First-principles data

| Compound | Symmetry | System | Theory | Remark | Volume [Å³ per atom] | measured |
|---|---|---|---|---|---|---|
| Au₂In | Cmcm, No. 63 | - | r2SCAN | doubtful: it relaxed to a cell whose proportions differ from the given one's by over 8% | 20.6 | - |
| beryllium oxide (BeO) | P4₂/mnm, No. 136 | +4.5% uniaxial strain along [100] | LDA | - | 7.1 | unstrained BeO (P42/mnm): volume = 6.97 Å³/atom (diffraction) |
| SrPdRuGe₂ | F222, No. 22 | - | PBEsol | - | 18.8 | - |
| LaTi₂Ga₂ | I4/mmm, No. 139 | - | PBEsol | - | 20.6 | - |
| VHf₂MoC₄ | Pmmm, No. 47 | - | MACE-MPA-0 (machine-learned potential) | - | 11.2 | - |
| Ta₂VSiC₄ | P3m1, No. 156 | - | r2SCAN | - | 12.5 | - |
| MoIr₃ | Pm-3m, No. 221 | - | PBEsol | - | 14.2 | MoIr3 (P63/mmc): volume = 14.29 Å³/atom (diffraction) |
| MgSc₂ZrO₆ | R3, No. 146 | - | LDA | - | 11.3 | - |
| Rb₃ClBr₂ | P-3m1, No. 164 | - | MACE-MPA-0 (machine-learned potential) | - | 40.7 | - |
| CaAgSiGe2 | I4mm | - | AM05 | - | 20.0 | - |
| Nb₄Pt | R-3m, No. 166 | - | LDA | - | 16.7 | - |
| strontium orthoplumbate (Sr₂PbO₄) | P2₁/m, No. 11 | at 4 GPa | PBEsol | - | 17.0 | Sr2PbO4 (Pbam) at ambient pressure: volume = 15.47 Å³/atom (diffraction) |
| AlHfPd2 | P4/mmm | - | HSEsol | - | 15.7 | - |
| Ta₂PtAg₃ | R-3m, No. 166 | - | HSE06 | - | 17.2 | - |
| VCuAu₂ | I-4m2, No. 119 | - | r2SCAN | not the ground state | 15.4 | - |
| ordered Cd₀.₄Zn₀.₆O | Cm, No. 8 | +2.4% uniaxial strain along [100] | PET-MAD-S 1.6 (machine-learned potential) | - | 13.4 | - |
| Sc₈S₅O₇ | C2, No. 5 | - | MACE-MPA-0 (machine-learned potential) | - | 16.3 | - |
| ZnCd₃O₂S₂ | C2, No. 5 | - | HSE06 | - | 19.0 | - |
| In4NP2Bi | Pmm2 | - | HSE06 | - | 25.3 | - |
| RbInC₂O₆ | R-3, No. 148 | - | r2SCAN | - | 14.1 | - |
| Pd₂PtIn₃ | P-3m1, No. 164 | - | PET-OMAD-S (machine-learned potential) | - | 17.2 | - |
| InAl₂P₂Sb | I-4m2, No. 119 | at 2 GPa | r2SCAN | - | 24.3 | - |
| ordered PbS₀.₂Te₀.₈ | C2/m, No. 12 | - | SevenNet-l3i5 (machine-learned potential) | - | 33.5 | - |
| FeNi₅ | Cmmm, No. 65 | - | HSE06 | - | 11.1 | - |
| indium sulfide (In₂S₃) | Imm2, No. 44 | +1% uniaxial strain along [100] | SevenNet-l3i5 (machine-learned potential) | - | 28.1 | unstrained In2S3 (R-3c): volume = 21.83 Å³/atom (diffraction) |
| Na3AlAsP | C2/m | - | LDA | - | 22.1 | - |
| BeZnSe2 | R-3m | - | HSE06 | - | 16.7 | - |
| CaAgIn2 | Cmcm | - | PET-OMat-S (machine-learned potential) | - | 25.0 | - |
| CdPb4SSe4 | I-4m2 | - | PET-OMAD-S (machine-learned potential) | - | 35.4 | - |
| mercurous nitrite (HgNO₂) | P2₁/c, No. 14 | at 1.5 GPa | r²SCAN+D4 | - | 15.5 | - |
| LaPdZnGe₂ | I-4m2, No. 119 | - | AM05 | - | 18.8 | - |
| vanadium aluminum carbide MAX phase | P6₃/mmc, No. 194 | -2% uniaxial strain along [11-20] | r²SCAN+D3(BJ)-ATM | - | 11.6 | - |